Q: What does HSE06@PBE give for Hf2Li6O7 in C2/c, monoclinic ((001) biaxial strain, ε∥ = +3%, ε⊥ = 0)?
A: The computed Eg is 5.82 eV.

Task: estimate the DFT-PBE result for a sheet of BiSbSeTe2 (+1.5% biaxial strain in its plane) (remark: doubtful).
Answer: E_vac − E_CBM 4.52 eV

Q: What does DFT-r2SCAN give for PdFeTiSi2 in I-4m2, tetragonal (at the lattice parameters of ZrFePdSi2)?
A: The computed Eg is 0.00 eV.

Q: What does rSCAN give for HgPbSe2 in R-3m, rhombohedral (under an applied pressure of 1 GPa)?
A: The computed Eg is 0.00 eV.

Q: What does DFT-PBE give for Al2NP in R3m?
A: The softest optical mode frequency at q = 0 (negative if unstable) is 151.5 cm^-1.

Q: What does DFT-PBEsol give for Ga3N2P in P3m1, trigonal (-1% biaxial strain parallel to (0001))?
A: The N(E) within ~0.4 eV of EF is 0.063 states/eV per atom, the strain energy is 2.718 meV/atom and the mean in-plane normal stress in the tension-positive convention is -2.765 GPa.

Task: estimate the DFT-PBE result for copper antimony ditelluride in R3m, rhombohedral.
Answer: N(E) within ~0.2 eV of EF 0.368 states/eV per atom and average vF 3.568 10⁵ m/s

Q: What does GFN1-xTB (tight binding) give for δ-titanium nitride (uniaxially strained by -1% along [110])?
A: The average volume per atom is 9.1 Å³/atom.
When unstrained TiN (Fm-3m) is measured, the volume is 9.51 Å³/atom (diffraction).

Task: estimate the DFT-PBE result for a sheet of ZrS2.
Answer: ionization energy 6.47 eV

Task: estimate the DFT-PBEsol result for sigma-AlTa2 in P4_2/mnm, tetragonal.
Answer: length of lattice vector a 9.852 Å, unit cell dimension c 5.166 Å, mass density 12.88 g cm⁻³, mean nearest-neighbour (NN) spacing 2.641 Å, smallest first-neighbour distance of tantalum 2.564 Å and longest Ta–X distance (X = first-shell neighbor) 3.279 Å
Experimentally, it has a = 9.828, c = 5.232 Å (Nb2Al type) and a density of 12.774 g/cm³ (X-ray).

Q: What does DFT-PBE give for L12 PtNi3 in Pm-3m, cubic?
A: The mass density is 12.62 g cm⁻³, the mean nearest-neighbour (NN) spacing is 2.584 Å, the length of lattice vector a is 3.655 Å and the average nearest-neighbor distance at the 12-coordinate Ni site is 2.584 Å.
Experiment gives PtNi3 (Pm-3m) a = 3.65 Å (L1_2).

Task: estimate the DFT-PBEsol result for Nb2O5 in Cmmm.
Answer: average volume per atom 13.7 Å³/atom
Experiment gives Nb2O5 (C2/c) a volume of 11.91 Å³/atom (diffraction).

Task: estimate the TPSS result for O3-potassium chromium disulfide (spin-paired calculation).
Answer: computed Eg 0.00 eV

Task: estimate the r2SCAN+D3(BJ) result for an ultrathin sheet of indium monosulfide (uniaxial strain of +4.5% parallel to the shortest primitive vector, no Poisson relaxation).
Answer: ionization energy 6.51 eV

Q: What does AM05 give for CuCoHf2 in P4/mmm, tetragonal (at the lattice parameters of Ti2CoCu)?
A: The magnetic moment per atom is 0.00 μ_B/atom.

Q: What does DFT-PBE give for Sr4SiIBr3 in P-43m (remark: doubtful: it includes the strain energy of another functional's geometry)?
A: The formation enthalpy is -1.29 eV/atom.